Calculations on BaGeF6 (barium hexafluorogermanate) (R-3m) with r2SCAN meta-GGA yield a bulk modulus B0 of 60 GPa.
With r2SCAN meta-GGA, we obtain for Ni20GaGe2B6 (Fm-3m) a bulk modulus B0 of 239 GPa.
Calculations on 1T-titanium disulfide with r²SCAN+rVV10 yield a bulk modulus B0 of 42 GPa. In experiments on TiS2 (P-3m1), the bulk modulus is 45.9 GPa (by x-ray diffraction under pressure).
With r2SCAN meta-GGA, we obtain for Nb6Ni16Ge3As4 (R-3m) a bulk modulus B0 of 209 GPa.
Calculations on CuPdSi2O6 (Pmna) with r²SCAN+U+rVV10 yield a bulk modulus B0 of 55 GPa.
With r2SCAN meta-GGA, we obtain for NdAlO3 (Cmcm) a bulk modulus B0 of 127 GPa.
Calculations on La4O4TeF2 (I4/mmm) with r2SCAN meta-GGA yield a bulk modulus B0 of 89 GPa.
With r2SCAN meta-GGA, we obtain for CaPr5C2Br9 (Cm) a bulk modulus B0 of 23 GPa.
With r2SCAN meta-GGA, we obtain for Ba4Ni2Ir3In (P2/m) a bulk modulus B0 of 28 GPa.
With r2SCAN meta-GGA, we obtain for Tl9GaTi3O12 (Pm) a bulk modulus B0 of 21 GPa.
Calculations on Ti3WC4 (C2/m) with r2SCAN meta-GGA yield a bulk modulus B0 of 296 GPa.
Calculations on Be2ReO(OH)N2 (Pmn2_1) with r²SCAN+rVV10 yield a bulk modulus B0 of 202 GPa.
With r2SCAN meta-GGA, we obtain for LaF3 (lanthanum fluoride) (Pnma) a bulk modulus B0 of 99 GPa. In the lab, LaF3 (P-3c1) shows a bulk modulus of 100 GPa.
With r2SCAN meta-GGA, we obtain for MgHfF6 (Fm-3m) a bulk modulus B0 of 83 GPa.
With r2SCAN meta-GGA, we obtain for Sr4Ni3O10 (P2_1/c) a bulk modulus B0 of 120 GPa.
With r2SCAN meta-GGA, we obtain for LiAlSnTa2WO12 (P-42_1m) a bulk modulus B0 of 156 GPa.
With r²SCAN+rVV10, we obtain for 1T-hafnium diselenide a bulk modulus B0 of 35 GPa.
With GGA-PBEsol, we obtain for CsTa5W4Si18N36 (P-6) a bulk modulus B0 of 72 GPa.
Calculations on YBi3(AsO4)4 (P-4) with r²SCAN+rVV10 yield a bulk modulus B0 of 152 GPa.
Calculations on AgTaO3 (silver tantalate) (R-3c) with r²SCAN+U yield a bulk modulus B0 of 194 GPa.
Calculations on Ba7Hf4O13(O2)2 (P21/c) with r²SCAN+rVV10 yield a bulk modulus B0 of 124 GPa.
Calculations on Ni8CrNb15O48 (P1) with r²SCAN+U yield a bulk modulus B0 of 169 GPa.
Calculations on Sr5RuO8 (Pbam) with GGA-PBEsol yield a bulk modulus B0 of 93 GPa.
With r2SCAN meta-GGA, we obtain for La4IrIn6Ga6 (Im-3m) a bulk modulus B0 of 68 GPa.